Formula  Space group  Case  Functional  Remark  Theoretical band gap [eV]  observed
rhombohedral GaBP2  R3m  -  r²SCAN  -  0.71  -
monoclinic HfGeSiO6  P2  -  HSE06@PBE  -  6.14  -
TlGaPAs  Pmm2  +1% uniaxial strain along [001]  GGA-PBEsol  -  0.00  -
tetragonal Pb3SnS4  P4mm  -  GLLB-SC  -  1.18  -
InAlP2  P-4m2  +1% biaxial strain in the (001) plane, other dimensions held  PW91  -  1.45  Al0.5In0.5P (alloy, F-43m): smallest direct gap 2.69 eV (film, 5 K)
monoclinic ordered WS1.25Te0.75  Cm  -3.6% biaxial strain in the (100) plane, other dimensions held  PBE+D3(BJ)  doubtful: the gap is so narrow that the bands may be crossed or inverted  0.10  -
monoclinic GaAl2AsSb2  Pm  +0.75% shear strain between [010] and [100]  PW91  -  0.34  -
orthorhombic MoAg  Cmmm  +2% uniaxial strain along [001]  GGA-PBE  -  0.00  -
hexagonal InTe  P6_3/mmc  -  HSE  -  0.72  InTe (P63/mmc): band gap 1.8 eV (film, 2 layers, scanning tunnelling spectroscopy)
orthorhombic AlB7N4P4  Pmm2  -  LAK  -  0.27  -
tetragonal ordered W0.5Mo0.5O3  P4cc  -2.4% biaxial strain in the (001) plane  GGA-PBEsol  -  1.00  -
tetragonal LiMgAs  P4/nmm  -  HSE06+D3(BJ)  -  0.00  -
C54 TiSi2  Fddd  +1.2% biaxial strain in the (001) plane  GGA-PBEsol  -  0.00  unstrained TiSi2 (face-centred orthorhombic, Fddd): band gap 0 eV (a metal, no gap)
LaIrIn5  P4/mmm  -0.8% biaxial strain in the (001) plane  GGA-PBE  -  0.00  -
hexagonal MnNiGe  -  -  RPBE  -  0.00  -
La3Ti2N3O4  I-4m2  at 4 GPa  DFT-LDA  -  0.83  -
TiMo3S5Te3  P3m1  -  rev-vdW-DF2  -  0.00  -
tetragonal MgCu2  I4/mmm  +3% uniaxial strain along [100], other dimensions held  PW91  -  0.00  unstrained MgCu2 (Fd-3m): band gap 0 eV (a metal, no gap)
tetragonal SrCoPO2  P4/mmm  -  GGA-PBEsol  -  0.00  -
hexagonal La3ScGe3  P-6m2  at 4.5 GPa  DFT-LDA  -  0.00  -
orthorhombic ordered ZnS0.6Se0.2Te0.2  Imm2  -1.5% biaxial strain in the (001) plane  WC  -  1.10  -
rhombohedral ordered In0.8Al0.2P  R3m  -  optB88-vdW  -  0.70  In0.8Al0.2P (P63mc): band gap 1.8 eV (nanostructure, 300 K, broad cathodoluminescence peak assigned to the shell)
GaAlO3  R3c  -  GW (G0W0 from PBEsol)  -  6.53  GaAlO3 (alloy, R-3c): band gap 6.45 eV (film, XPS energy-loss onset)
LaBiTe3  Cmcm  -  HSE  doubtful: the step to a band edge, which was taken from another method's bands, may not hold here  0.52  -
In3Al3N5P  P3m1  +1.5% biaxial strain in the (0001) plane  r²SCAN0  -  0.80  -
monoclinic ordered W0.75Mo0.25S0.5Se1.5  Pm  -  PBE+D3(BJ)  -  0.83  -
In5PAs4  I-4  -1% uniaxial strain along [100]  SCAN  -  0.26  -
tetragonal PdPtGeSi  P4mm  -  SCAN  -  0.00  -
MnBr2  -  sheet, +1.5% biaxial strain in its plane  r²SCAN0  -  5.78  -
ScAlP2  P3m1  at 2 GPa  GW (G0W0 from PBE)  -  2.54  -
monoclinic ordered Sn0.25Ge0.25Si0.5O2  Pm  +1% biaxial strain in the (010) plane  r²SCAN  -  2.58  -
orthorhombic ordered Zr0.25Ti0.75O2  Cmmm  -  HSE  -  3.37  -